1. Hf₂TiS₃Se₃ (Cm), isolated sheet, 1-layer-thick film: r2SCAN+D3(BJ) formation energy from the elements -1.5 eV atom⁻¹
2. SnSi5 (Imm2), (010) surface, 5.9 Å film, hydrogen-capped: HSE06@PBE theoretical bandgap 1.8 eV
3. In₂GaAlSb₄ (Pm), neutral Sbᵢ defect, 32-atom host supercell, chemical potentials taken from the elemental phases: MACE-MPA-0 (machine-learned potential) formation enthalpy 2.0 eV
4. MgCd₂Te₃ (Imm2), (010) surface, 6.9-Å-thick slab: HSE06@PBE theoretical minimum direct band gap 2.537 eV
5. monoclinic GaAlO₃ (C2/m), (001) surface, 5.6-Å-thick slab: HSE06@PBE theoretical minimum direct band gap 3.911 eV [expt.: GaAlO3 (alloy, R-3c): band gap = 6.45 eV (film, XPS energy-loss onset)]
6. IrNiSi₂ (Pmn2₁), (100) surface, 5.2-Å-thick slab: vdW-DF-C09 near-Fermi-level density of states (DOS, window half-width ≈ 0.2 eV) 0.435 states/eV per atom
7. Mg₄AsCl₅ (P6̄2m): DFT-LDA electron band mass 0.29 m0
8. MnO (R-3m), under +4.5% of biaxial strain in the (0001) plane: optB86b-vdW+U largest on-site spin moment 4.585 μB [expt.: unstrained MnO (NaCl type, rhombohedrally distorted, R-3m): ordered moment = 4.7 μB (for Mn)]
9. Si7Ge (P-43m): DFT (r2SCAN) atomic volume 21 Å3/atom
10. BaTlSiH (P3m1), (11-20) surface, 4.5 Å film: DFT-LDA theoretical bandgap 0.2 eV
11. Sb₃GaSe₄Te₂ (Cm): DFT-LDA near-Fermi-level density of states (DOS, window half-width ≈ 0.2 eV) 0.099 states/eV per atom, G_VRH 17.33 GPa, Young's modulus (Voigt–Reuss–Hill average) 45.52 GPa, polycrystalline Poisson's ratio ν (Hill average) 0.313
12. YOCl (P4/nmm), (101) surface, 13.2 Å film: HSE06@PBE theoretical minimum direct band gap 5.869 eV